First-principles data

Pd4AuIn (space group P-1) by SG4 => V/N 15.6 A^3/atom
wurtzite GaP (space group P63mc), +1.5% biaxial strain in the (10-10) plane by r2SCAN (remark: without LO-TO splitting) => highest optical phonon frequency at Γ 361 cm^-1 [experiment: unstrained GaP (zinc blende, F-43m): highest zone-centre phonon 367 cm⁻¹ (Raman spectroscopy)]